At the HSE06 level, EuMg2Bi2 (P-3m1) shows a computed band-gap energy of 0.98 eV. Experiment gives EuMg2Bi2 (P-3m1) a band gap of 0.3 eV (powder, thermal gap from Arrhenius fit of intrinsic resistivity).